DyNiPtO4 (P-1)
functional: r2SCAN+U
average volume per atom: 12.2 Å^3/atom

spinel MnFe2O4 (Fd-3m)
functional: r2SCAN+U
average volume per atom: 11.1 Å^3/atom
lab value: volume 10.96 Å³/atom (diffraction)